Calculated properties

At the DFT (PBEsol) level, orthorhombic Al3InP2AsSb (#25) shows a vL (polycrystal) of 5.460 km s⁻¹, a polycrystalline shear wave velocity of 3.020 km s⁻¹ and a θD^el of 346.2 K.
According to EAM (force field), awaruite (FeNi3) has a vL (polycrystal) of 5.394 km s⁻¹, a polycrystalline shear wave velocity of 2.838 km s⁻¹ and a θD^el of 423.6 K. In experiments on FeNi3 (phase not stated), the Debye temperature is 400 K (calorimetric, approximate value, specific heat).
At the MACE-MPA-0 (machine-learned potential) level, In2Ga2AlSb2As3 (Cm) shows a vL (polycrystal) of 4.073 km s⁻¹, a polycrystalline shear wave velocity of 2.204 km s⁻¹ and a θD^el of 240.4 K.
According to MACE-MPA-0+D3(BJ) (machine-learned potential), monoclinic In2Ga3AlSb2As4 (#8) has a vL (polycrystal) of 4.237 km s⁻¹, a polycrystalline shear wave velocity of 2.239 km s⁻¹ and a θD^el of 249.7 K.
According to DFT (PBEsol), CsKPt4Se6 (R3m) has a vL (polycrystal) of 2.478 km s⁻¹, a polycrystalline shear wave velocity of 1.356 km s⁻¹ and a θD^el of 150.6 K.
At the DFT (PBEsol) level, trigonal cadmium magnesium zinc telluride (Cd3Mg2ZnTe6) (#157) shows a vL (polycrystal) of 3.387 km s⁻¹, a polycrystalline shear wave velocity of 1.639 km s⁻¹ and a θD^el of 171.2 K.
According to MACE-MPA-0+D3(BJ) (machine-learned potential), cubic Sn3SiC4 (#215) has a vL (polycrystal) of 6.481 km s⁻¹, a polycrystalline shear wave velocity of 3.263 km s⁻¹ and a θD^el of 446.8 K.
According to MACE-MPA-0 (machine-learned potential), rocksalt scandium nitride has a vL (polycrystal) of 9.809 km s⁻¹, a polycrystalline shear wave velocity of 6.204 km s⁻¹ and a θD^el of 899.9 K. Experiment gives ScN (Fm-3m) a Debye temperature of 721 K.
According to MACE-MPA-0 (machine-learned potential), rhombohedral GaB3Sb3P (#160) has a vL (polycrystal) of 5.122 km s⁻¹, a polycrystalline shear wave velocity of 2.546 km s⁻¹ and a θD^el of 320.3 K.
At the GFN1-xTB (tight binding) level, cubic Ga4AsP3 (#215) shows a vL (polycrystal) of 5.260 km s⁻¹, a polycrystalline shear wave velocity of 2.919 km s⁻¹ and a θD^el of 341.2 K.
At the MEAM (force field) level, cubic manganese (#225) shows a vL (polycrystal) of 5.095 km s⁻¹, a polycrystalline shear wave velocity of 2.333 km s⁻¹ and a θD^el of 337.1 K. Experiment gives Mn (A12, I-43m) a transverse speed of sound of 3280 m/s. Experiment gives Mn (I-43m) a longitudinal speed of sound of 5.56 km/s (298 K) and a Debye temperature of 410 K (low-temperature value).
According to SevenNet-0 (machine-learned potential), cubic perovskite barium stannate has a vL (polycrystal) of 5.953 km s⁻¹, a polycrystalline shear wave velocity of 3.441 km s⁻¹ and a θD^el of 464.4 K. Experiment gives it a longitudinal speed of sound of 6.37 km/s (at 95% of full density, at room temperature, by ultrasonic pulse-echo, on a polycrystal), a transverse speed of sound of 3814 m/s (ceramic, 95% dense, ultrasonic pulse-echo) and a Debye temperature of 522 K (polycrystal, 95% dense, from elastic constants, ultrasonic pulse-echo sound speeds).
At the DFT (PBE) level, In4AsSb2P (Pm) shows a vL (polycrystal) of 3.686 km s⁻¹, a polycrystalline shear wave velocity of 2.003 km s⁻¹ and a θD^el of 209.2 K.
At the PET-OMAD-S (machine-learned potential) level, monoclinic In3Ga3P3Sb2As (#8) shows a vL (polycrystal) of 4.276 km s⁻¹, a polycrystalline shear wave velocity of 2.338 km s⁻¹ and a θD^el of 262.8 K.
According to PET-OMAD-S (machine-learned potential), monoclinic InGaAl5PAs6 (#8) has a vL (polycrystal) of 5.253 km s⁻¹, a polycrystalline shear wave velocity of 2.916 km s⁻¹ and a θD^el of 339.3 K.
At the DFT (PBEsol) level, InGaAl2AsSb3 (Pm) shows a vL (polycrystal) of 4.243 km s⁻¹, a polycrystalline shear wave velocity of 2.340 km s⁻¹ and a θD^el of 253.8 K.
At the SevenNet-0 (machine-learned potential) level, monoclinic Al6Ga2P7Sb (#8) shows a vL (polycrystal) of 6.273 km s⁻¹, a polycrystalline shear wave velocity of 3.212 km s⁻¹ and a θD^el of 384.1 K.
At the r2SCAN meta-GGA level, Cu2O (Pn-3m) shows a vL (polycrystal) of 4.698 km s⁻¹, a polycrystalline shear wave velocity of 1.088 km s⁻¹ and a θD^el of 158.3 K. When Cu2O (Pn-3m) is measured, the longitudinal speed of sound is 4.5 km/s (single crystal) and the Debye temperature is 188 K.
At the DFT (PBEsol) level, orthorhombic cesium rubidium silver iodide (CsRbAg4I6) (#38) shows a vL (polycrystal) of 1.957 km s⁻¹, a polycrystalline shear wave velocity of 1.053 km s⁻¹ and a θD^el of 104.2 K.
At the GFN1-xTB (tight binding) level, monoclinic Si3Sn2Ge (#8) shows a vL (polycrystal) of 5.139 km s⁻¹, a polycrystalline shear wave velocity of 2.628 km s⁻¹ and a θD^el of 297.9 K.
At the DFT (PBE) level, zincblende mercury selenide (#216) shows a vL (polycrystal) of 2.851 km s⁻¹, a polycrystalline shear wave velocity of 1.359 km s⁻¹ and a θD^el of 145.1 K. When it is measured, the Debye temperature is 151 K (from elastic constants, 10 MHz pulse-echo elastic constants).
At the DFT (PBEsol) level, cubic Th4AsP3 (#229) shows a vL (polycrystal) of 4.174 km s⁻¹, a polycrystalline shear wave velocity of 2.207 km s⁻¹ and a θD^el of 261.9 K.
At the PET-OMAD-S (machine-learned potential) level, orthorhombic Al2In2AsSb3 (#38) shows a vL (polycrystal) of 4.051 km s⁻¹, a polycrystalline shear wave velocity of 2.187 km s⁻¹ and a θD^el of 233.7 K.
According to r2SCAN meta-GGA, silicon has a vL (polycrystal) of 9.015 km s⁻¹, a polycrystalline shear wave velocity of 5.439 km s⁻¹ and a θD^el of 657.1 K. In the lab, it shows a longitudinal speed of sound of 9 km/s (anisotropic), a transverse speed of sound of 5.3 km/s (cubic) and a Debye temperature of 645 K (cubic, single crystal).